Simulation summary

Al₄LiAu (space group Cccm) by GGA-PBEsol -> a-axis length 4.948 Å, cell parameter along the b axis 8.898 Å, c-axis lattice parameter 8.753 Å, density 5.375 g/cm3, nearest-neighbor distance averaged over all atoms 2.599 Å
Al₂CuPtNi₂ (space group P4̄m2), P = 10 GPa by DFT-LDA -> D(E) averaged from about 0.2 eV below to about 0.2 eV above EF 0.579 states/eV per atom
SnZrBa₂O₆ (space group P4/mmm), +1.5% uniaxial strain parallel to [001] by GGA-PBEsol -> energy relative to the unstrained structure 2.424 meV/atom, σ (uniaxial, tension positive) 3.769 GPa
MnKSiO₄ (space group P1) by PBE+U -> a-axis length 5.119 Å, cell parameter along the b axis 5.333 Å, c-axis lattice parameter 8.739 Å
CoZnO2 (space group Cm), -1% biaxial strain in the (001) plane by GGA-PBEsol -> cell volume per atom 11.5 Å3/atom
AlSc₂YN₄ (space group I4̄m2), under biaxial strain of +0.75% in the (001) plane by GGA-PBEsol -> energy relative to the unstrained structure 1.484 meV/atom, average in-plane stress (tensile positive) 2.902 GPa
NiPt₃Zr₄Ge₄ (space group R3m) by SCAN -> formation energy per atom -1.21 eV per atom
TlAlPAs (space group Pmm2) by GGA-PBEsol (remark: without LO-TO splitting) -> ω_max(Γ) 400 cm^-1
Co₂Cr (space group I4/mmm) by PET-OMat-S (machine-learned potential) (remark: without LO-TO splitting) -> ω_max(Γ) 275 cm^-1
Zr₂SrCaO₆ (space group Pmm2) by PBE+rVV10L -> calculated minimum direct band gap 3.639 eV
YGaAl2N4 (space group P-42m), on the lattice of ScGaAl2N4 by LDA (VWN) -> calculated minimum direct band gap 2.960 eV
SnHfSe₄, freestanding sheet, biaxially strained in plane by -1% by GGA-PBE -> work function 5.68 eV
hafnium oxysulfide (space group P2₁3) by GGA-PBE -> B0 143 GPa
AlAgRuNb (space group F4̄3m) by GGA-PBE -> density 8.526 g/cm3, nearest-neighbor distance averaged over all atoms 2.750 Å, a-axis length 6.351 Å, mean distance d_avg of the 8 nearest atoms from the Nb site 2.750 Å
TiZrSi₂ (space group Cmmm) by RPBE (remark: doubtful: it includes the strain energy of another functional's geometry) -> formation energy per atom -0.45 eV per atom
LiCaGaAs2 (space group P3m1) by r²SCAN -> formation energy per atom -0.91 eV per atom
AlInP₂ (space group P4̄m2) by GW (G0W0@PBE) -> calculated minimum direct band gap 2.456 eV [observed: In0.5Al0.5P (zincblende random alloy, F-43m): smallest direct gap 2.6 eV (film, low-temperature optical absorption)]
silica (space group C2/c), -1.6% uniaxial strain parallel to [001] by HSE06@PBE -> calculated band gap 7.55 eV [observed: unstrained SiO2 (amorphous, fused silica): band gap 9.0 eV (298 K)]
Cd6SeSTe4 (space group P3), +2.4% uniaxial strain along [1-100], other dimensions held by PBE0@PBE -> calculated minimum direct band gap 1.734 eV
FeLi₂Te₂ (space group P4̄m2), under biaxial strain of -0.5% in the (001) plane by GGA-PBE (remark: not the ground state) -> a-axis length 4.388 Å, c-axis lattice parameter 6.690 Å, density 4.190 g/cm3, nearest-neighbor distance averaged over all atoms 2.726 Å, minimum first-shell distance around Li 2.703 Å, distance from Li to its farthest first-shell neighbor 2.816 Å
rhombohedral double perovskite BiBa₂SbO₆, under biaxial strain of -1.6% in the (101̄0) plane by GGA-PBEsol -> c-axis lattice parameter 14.39 Å, density 7.614 g/cm3, nearest-neighbor distance averaged over all atoms 2.169 Å, minimum first-shell distance around Bi 2.297 Å, distance from Bi to its farthest first-shell neighbor 2.315 Å, lattice strain Δd/d0 of the (101̄0) planes 1.587 % [observed: unstrained BiBa2SbO6 (R-3): a = 6.059, c = 14.781 Å (diffraction)]
HfZrMo2N4 (space group P-6m2), +2% biaxial strain in the (0001) plane by GGA-PBE -> energy relative to the unstrained structure 14.83 meV/atom, average in-plane stress (tensile positive) 10.60 GPa
TiMo7 (space group P2/m) by EAM (force field) -> B0 235 GPa
TiSnBa₂O₆ (space group Fm3̄m) by WC -> calculated band gap 2.91 eV
zinc germanium nitride (space group Ima2) by MS2 (remark: doubtful: it includes the strain energy of another functional's geometry) -> formation energy per atom 0.27 eV per atom
Ga₈As₇P (space group P3m1), under biaxial strain of -2.4% in the (0001) plane by HSE06@PBE -> calculated minimum direct band gap 1.513 eV
PtTiSiGe (space group Pmc2₁) by LAK -> cell volume per atom 16.5 Å3/atom
Pb₂LiCsBr₆ (space group P4/mmm) by PBE+D3 -> orientationally averaged effective hole mass (harmonic average) 0.140 mₑ
CuCo₃ (space group P6̄m2) by GGA-PBE -> formation energy per atom 0.07 eV per atom
NiCoMn₂ (space group Pmmm), under biaxial strain of +1% in the (001) plane by GGA-PBEsol -> a-axis length 2.482 Å, cell parameter along the b axis 3.558 Å, c-axis lattice parameter 4.890 Å, density 8.749 g/cm3, nearest-neighbor distance averaged over all atoms 2.429 Å, minimum first-shell distance around Mn 2.412 Å
Al₂In₂S₃Se (space group Pm), under biaxial strain of -0.75% in the (010) plane by GGA-PBEsol -> orientationally averaged effective hole mass (harmonic average) 0.490 mₑ, energy relative to the unstrained structure 0.851 meV/atom, average in-plane stress (tensile positive) -0.792 GPa
Cr₂PI (space group Pmn2₁) by SCAN -> D(E) averaged from about 0.2 eV below to about 0.2 eV above EF 0.549 states/eV per atom, maximum atom-resolved spin moment 3.528 Bohr magnetons